Crystal	Symmetry	Case	Functional	Remark	Result	measured
WNb2S2Se4	P3m1, no. 156	-	DFT-PBEsol	-	electronic DOS in a window of about ±0.2 eV centered on the Fermi energy 0.527 states/eV per atom	-
InGa2Al2As5	Cm, no. 8	-	DFT (r2SCAN)	-	lowest zone-center optical phonon frequency (negative if imaginary) 57.08 cm⁻¹	-
tantalum diantimonide	P4/nmm, no. 129	-	DFT (r2SCAN)	-	ρ 10.29 g/cm³; average distance from each atom to its closest neighbor 2.914 Å; lattice constant a 4.133 Å; c lattice constant 8.020 Å; mean distance d_avg of the 9 nearest atoms from the Ta site 2.990 Å	-
GaAlB2As4	Amm2, no. 38	-	SevenNet-l3i5 (machine-learned potential)	-	formation enthalpy -0.1 eV atom⁻¹	-
Y2ZrAl6	P6/mmm, no. 191	with the lattice vectors of Sc2ZrAl6	DFT (r2SCAN)	-	electronic DOS in a window of about ±0.2 eV centered on the Fermi energy 0.287 states/eV per atom	-
SnSi3	P-4m2, no. 115	at a pressure of 2 GPa	PET-MAD-S 1.6 (machine-learned potential)	-	lowest zone-center optical phonon frequency (negative if imaginary) 107.3 cm⁻¹	-
SrTiNb2O8	C2/m, no. 12	-	HSE12s	-	atomic volume 16 Å³ per atom	-
TaPt2	Cmcm, no. 63	-	optPBE-vdW	-	formation enthalpy -0.8 eV atom⁻¹	-
HgGeF6	R-3, no. 148	-	vdW-DF2	-	electron effective mass m* 0.53 mₑ	-
BaMg2Au	Cmcm	-	hybrid DFT (HSE06)	doubtful	electronic DOS in a window of about ±0.2 eV centered on the Fermi energy 0.439 states/eV per atom	-
Hg2Zn2SeTe3	P-4m2	-	BEEF-vdW	without LO-TO splitting	highest phonon wavenumber at q = 0 (without LO–TO splitting) 174 cm⁻¹	-
TiHfCN	I-4m2	-	hybrid DFT (HSE06)	-	computed electronic band gap 0.0 eV	-
Mg2NiZn	Fm-3m	-	hybrid DFT (HSE06)	-	electronic DOS in a window of about ±0.2 eV centered on the Fermi energy 0.294 states/eV per atom; ⟨vF⟩ 11.21 10⁵ m/s; Voigt–Reuss–Hill shear modulus 34.71 GPa; Young's modulus (Voigt–Reuss–Hill average) 89.76 GPa; C11 89.69 GPa; C12 63.66 GPa	-
1T-niobium disulfide	-	-	r2SCAN+rVV10	-	electronic DOS in a window of about ±0.4 eV centered on the Fermi energy 0.516 states/eV per atom	-
Ag4IClBr2	I-4, no. 82	-	HLE16	-	computed electronic band gap 3.6 eV	-
Ca2Pd3	Immm	-	r2SCAN+rVV10	-	atomic volume 21 Å³ per atom	-
Cd2HgSe3	Imm2, no. 44	-	Stillinger-Weber (force field)	-	lowest zone-center optical phonon frequency (negative if imaginary) 69.04 cm⁻¹	-
MgCdZn2O4	I-4m2	+1% biaxial strain in the (001) plane	MACE-MPA-0 (machine-learned potential)	-	atomic volume 11 Å³ per atom	-
CuBiSe2	R3m, no. 160	-	DFT-PBEsol	-	lowest zone-center optical phonon frequency (negative if imaginary) 50.72 cm⁻¹	-
PdAuAgCu	I-4m2	-	PET-OMat-S (machine-learned potential)	-	lowest zone-center optical phonon frequency (negative if imaginary) 102.8 cm⁻¹	-
InAl7N5AsP2	Pm	-1% uniaxial strain along [010]	DFT (r2SCAN)	-	lowest zone-center optical phonon frequency (negative if imaginary) 80.07 cm⁻¹	-
Zn2AgInTe4	I-42m, no. 121	-	hybrid DFT (HSE06)	-	formation enthalpy -0.5 eV atom⁻¹	-
Hf2Nb5VS12	P1, no. 1	-	hybrid DFT (HSE06)	-	ρ 4.997 g/cm³; average distance from each atom to its closest neighbor 2.414 Å; lattice constant a 7.743 Å; b 7.775 Å; c lattice constant 7.797 Å; average bond length from Nb to its 9 closest atoms 2.722 Å	-
Mg4P6As12S	I-43m, no. 217	-	MACE-MPA-0 (machine-learned potential)	-	atomic volume 26 Å³ per atom	-
Zr2CO	Pmma	on the lattice of Zr2CN	DFT (r2SCAN)	-	electronic DOS in a window of about ±0.2 eV centered on the Fermi energy 0.246 states/eV per atom	-
TiSeTe	F-43m, no. 216	-	DFT-PBEsol	-	atomic volume 24 Å³ per atom	-
VW	Fd-3m, no. 227	+0.75% equibiaxial strain in (111)	LDA (VWN)	-	electronic DOS in a window of about ±0.2 eV centered on the Fermi energy 0.887 states/eV per atom; ⟨vF⟩ 5.202 10⁵ m/s	-
Si3Ge2Sn	I-4m2, no. 119	uniaxially strained by +2.4% along [001], zero transverse strain	DFT-PBEsol	-	computed electronic band gap 0.2 eV	-
rhombohedral Al4C3	R-3m	-2.4% uniaxial strain along [11-20]	DFT-PBEsol	-	lowest zone-center optical phonon frequency (negative if imaginary) 164.2 cm⁻¹; direction-averaged lattice contribution to the thermal conductivity at 300 K 26.91 W/m-K; phonon thermal conductivity κph in the plane normal to c at 300 K 28.37 W/m-K; phonon thermal conductivity along the c-axis at 300 K 23.99 W/m-K; directionally averaged lattice thermal conductivity at 300 K without isotope scattering 26.96 W/m-K	-
MgCdHgTe3	Cm, no. 8	-	DFT-PBEsol	-	isotropic aggregate VS 1.492 km s⁻¹; ΘD (elastic) 154.2 K	-
Cs3RbSe2	P-4m2, no. 115	-	DFT-PBEsol	-	atomic volume 46 Å³ per atom	-
B3 magnesium telluride	-	-	DFT-PBEsol	-	atomic volume 33 Å³ per atom	MgTe (P63mc): volume 33.00 Å³/atom (diffraction)